[SCAN+rVV10] cubic perovskite CsSrF3: calculated maximum gap around the Fermi energy = 6.997 eV, calculated E_LUMO − E_HOMO = 6.997 eV
[mBEEF] orthorhombic YAlO3, La atom occupying an Y lattice site (La_Y), substituted fraction x = 1/8: calculated maximum gap around the Fermi energy = 5.905 eV, calculated E_LUMO − E_HOMO = 5.905 eV
[HSE06+D3(BJ)] H8CdC4N6S4 (No. 2), neutral C-site vacancy (V_C) (2-fold site), 46 atoms per supercell: calculated maximum gap around the Fermi energy = 2.520 eV, calculated E_LUMO − E_HOMO = 2.520 eV, total magnetic moment per cell = 2 μ_B, maximum local spin moment = 0.704 μ_B
[r2SCAN] KNaHgTe2 (I-4m2): calculated maximum gap around the Fermi energy = 0.608 eV, calculated E_LUMO − E_HOMO = 0.608 eV
[HSE06] InAl2As3 (No. 36), Se atom occupying an As lattice site (Se_As) (next to 3 Al and 1 In), 5.56% Se substitution: calculated maximum gap around the Fermi energy = 1.720 eV, calculated E_LUMO − E_HOMO = 0.000 eV
[vdW-DF2] CaBi2O4 (No. 12), Mg atom occupying a Bi lattice site (Mg_Bi), substituted fraction x = 1/8: calculated maximum gap around the Fermi energy = 1.731 eV, calculated E_LUMO − E_HOMO = 0.000 eV
[r2SCAN] CsRb2YI6 (R3), neutral Rb vacancy (site 1 of 2), 30-atom cell: calculated maximum gap around the Fermi energy = 3.672 eV, calculated E_LUMO − E_HOMO = 0.000 eV
[HSE06] TlSnCl3 (No. 148), neutral Sn-site vacancy (V_Sn), 30 atoms per supercell: calculated maximum gap around the Fermi energy = 2.790 eV, calculated E_LUMO − E_HOMO = 2.790 eV
[LDA] ordered Mg0.75Zn0.25SiN2 (No. 1): calculated maximum gap around the Fermi energy = 3.789 eV, calculated E_LUMO − E_HOMO = 3.789 eV
[LDA] K2InBiCl6 (No. 146): calculated maximum gap around the Fermi energy = 2.268 eV, calculated E_LUMO − E_HOMO = 2.268 eV
[HSE06] Sr3Cr2O8 (C2), neutral Sr vacancy (8-fold site), 26-atom cell (remark: doubtful): calculated maximum gap around the Fermi energy = 2.250 eV
[PBEsol] Sr2Bi2O5 (Pnma), Ti substituting for Bi (site 2 of 2), 1 in 8: calculated maximum gap around the Fermi energy = 1.539 eV, calculated E_LUMO − E_HOMO = 0.411 eV
[r2SCAN+D4] Ag2ZnSiS4 (Pc), In substituting for Zn, 1 in 4: calculated maximum gap around the Fermi energy = 1.185 eV, calculated E_LUMO − E_HOMO = 0.160 eV [measured: undoped Ag2ZnSiS4 (monoclinic, Pc): band gap = 3.28 eV (direct)]
[r2SCAN+D3(BJ)] LiScRhSb (No. 216), neutral antisite Rh on the Li sublattice (Rh_Li), 64 atoms per supercell: calculated maximum gap around the Fermi energy = 0.267 eV, calculated E_LUMO − E_HOMO = 0.267 eV
[LDA] Al2NP (No. 26): calculated maximum gap around the Fermi energy = 0.515 eV, calculated E_LUMO − E_HOMO = 0.515 eV
[HSE06] NaAgF6 (No. 148), K atom occupying a Na lattice site (K_Na), substituted fraction x = 1/4: calculated maximum gap around the Fermi energy = 3.434 eV, calculated E_LUMO − E_HOMO = 3.434 eV
[HSE06] Cd2HgSe3 (Imm2), As substituting for Hg, 1 in 5: calculated maximum gap around the Fermi energy = 1.166 eV, calculated E_LUMO − E_HOMO = 0.000 eV
[r2SCAN+D3(BJ)] SrAl2Te4 (No. 66), neutral Al-site vacancy (V_Al), 28 atoms per supercell (remark: doubtful): calculated maximum gap around the Fermi energy = 0.248 eV
[DD-RSH-CAM] SrGa2O4 (Ama2), N substituting for O (site 1 of 3), 1 in 24 (remark: doubtful): calculated maximum gap around the Fermi energy = 4.885 eV [measured: undoped SrGa2O4 (phase not stated): optical gap = 4.7 eV (optical absorption)]
[HSE06] rhombohedral Ba2BiTaO6, Li atom occupying a Ta lattice site (Li_Ta), substituted fraction x = 1/4: calculated maximum gap around the Fermi energy = 2.044 eV, calculated E_LUMO − E_HOMO = 0.000 eV [measured: Ba2BiTaO6 (R-3): band gap = 3.2 eV (film, 40 nm, optical absorption)]
[AM05] ordered ZnS0.2Te0.1Se0.7 (No. 1), far configuration: calculated maximum gap around the Fermi energy = 1.267 eV, calculated E_LUMO − E_HOMO = 1.267 eV
[HSE12] Cu2ZnSiS4 (No. 31), Ta atom occupying a Cu lattice site (Ta_Cu), 12.5% Ta substitution (remark: doubtful: the cell isn't fully relaxed): calculated maximum gap around the Fermi energy = 1.501 eV, calculated E_LUMO − E_HOMO = 0.513 eV, total magnetic moment per cell = 2 μ_B, maximum local spin moment = 0.853 μ_B [measured: undoped Cu2ZnSiS4 (orthorhombic, wurtzite-derived, Pmn21): band gap = 3.25 eV]
[DD-RSH-CAM+SOC] ordered GaP0.5As0.5 (No. 26), Al atom occupying a Ga lattice site (Al_Ga) (site 4 of 4), 12.5% Al substitution: calculated maximum gap around the Fermi energy = 1.916 eV, calculated E_LUMO − E_HOMO = 1.916 eV [measured: undoped GaP0.5As0.5 (alloy, F-43m): band gap = 2.0 eV (300 K)]
[PBEsol] Rb2NaRhBr6 (No. 164): calculated maximum gap around the Fermi energy = 1.474 eV, calculated E_LUMO − E_HOMO = 1.474 eV
[vdW-DF-C09] Ga2Al2NP3 (P1), neutral Ga vacancy (next to 1 N), 32-atom cell: calculated maximum gap around the Fermi energy = 0.209 eV, calculated E_LUMO − E_HOMO = 0.000 eV
[HSE06] chalcopyrite AgAlTe2, P atom occupying an Al lattice site (P_Al), substituted fraction x = 1/8: calculated maximum gap around the Fermi energy = 1.326 eV, calculated E_LUMO − E_HOMO = 1.326 eV [measured: undoped AgAlTe2 (chalcopyrite, I-42d): band gap = 2.2 eV]
[HSE06+D3(BJ)] TiP2O6F2 (P-3): calculated maximum gap around the Fermi energy = 4.958 eV, calculated E_LUMO − E_HOMO = 4.958 eV
[HSE06+D3(BJ)] VB2F8 (No. 12), O atom occupying a F lattice site (O_F) (site 3 of 3), 3.12% O substitution (remark: doubtful): calculated maximum gap around the Fermi energy = 2.542 eV
[DD-r2SCANH] Ca3Sb2S4Te2 (No. 166), As atom occupying a S lattice site (As_S) (next to 3 Ca and 3 Sb), substituted fraction x = 1/16: calculated maximum gap around the Fermi energy = 1.204 eV, calculated E_LUMO − E_HOMO = 0.358 eV, total magnetic moment per cell = 1 μ_B, maximum local spin moment = 0.215 μ_B
[r2SCAN] LaCuO3 (No. 40), Ba atom occupying a La lattice site (Ba_La), substituted fraction x = 1/6: calculated maximum gap around the Fermi energy = 1.057 eV, calculated E_LUMO − E_HOMO = 0.000 eV
[DSH] In2S2Te (No. 109), Sb atom occupying a S lattice site (Sb_S), substituted fraction x = 1/12: calculated maximum gap around the Fermi energy = 1.380 eV, calculated E_LUMO − E_HOMO = 0.000 eV, total magnetic moment per cell = 1 μ_B, maximum local spin moment = 0.259 μ_B
[HSE06] ZrGeO4 (No. 88): calculated maximum gap around the Fermi energy = 5.800 eV, calculated E_LUMO − E_HOMO = 5.800 eV